First-principles data

| formula | symmetry | case | functional | remark | volume [Å³/atom] | experiment |
|---|---|---|---|---|---|---|
| GaAl | R-3m | -3% biaxial strain in the (10-10) plane | GGA-PBE | - | 17 | - |
| Ag1 Ge1 Y1 | P-62m, No. 189 | - | PET-OMat-S (machine-learned potential) | - | 21 | - |
| Au2 Cu1 Sn3 | P-3m1, No. 164 | uniaxial strain ε = +1.5% along [0001] | PET-OMat-S (machine-learned potential) | - | 22 | - |
| hexagonal lanthanum oxysulfide | P-3m1, No. 164 | biaxial ε∥ = -0.75%, (0001) plane | MACE-MPA-0 (machine-learned potential) | - | 20 | unstrained La2O2S (P-3m1): volume 19.70 Å³/atom (diffraction) |
| Nb1 O8 Zr3 | Pmmm, No. 47 | - | GGA-PBEsol | - | 11 | - |
| Ag1 Cd1 | Pm-3m, No. 221 | - | optB88-vdW | - | 19 | volume 18.46 Å³/atom (diffraction) |
| Pb2 Te3 Zn1 | I4/mmm, No. 139 | at p = 0.5 GPa | PET-MAD-S 1.6 (machine-learned potential) | - | 31 | - |
| B2 In1 N3 | Fmm2, No. 42 | - | rev-vdW-DF2 | - | 11 | - |
| ordered Si₀.₁₂₅Ge₀.₈₇₅ | P-43m, No. 215 | - | SevenNet-l3i5 (machine-learned potential) | - | 23 | - |
| C7 Hf3 Nb2 Ti2 | Imm2, No. 44 | biaxial ε∥ = -0.75%, (001) plane | MACE-MPA-0 (machine-learned potential) | - | 11 | - |
| C1 N1 Nb2 Ti4 | P-3m1, No. 164 | - | GGA-PBE | - | 14 | - |
| Ga3Al3Bi2N4 | Cm | - | PET-OMat-S (machine-learned potential) | - | 16 | - |
| rock-salt SrS | Fm-3m | - | GGA-PBEsol | - | 27 | volume 27.27 Å³/atom (diffraction) |
| O3 Ti1 Y1 | Pm-3m, No. 221 | - | GGA-PBEsol | - | 11 | O3 Ti1 Y1 (Pnma): volume 11.47 Å³/atom (127 K, diffraction) |
| Ge3 Si8 Sn1 | P3m1, No. 156 | uniaxial strain ε = -2% along [0001] | SevenNet-l3i5 (machine-learned potential) | - | 22 | - |
| Mn1 S2 Zn1 | P-3m1, No. 164 | - | PET-OMat-S (machine-learned potential) | not the ground state | 17 | - |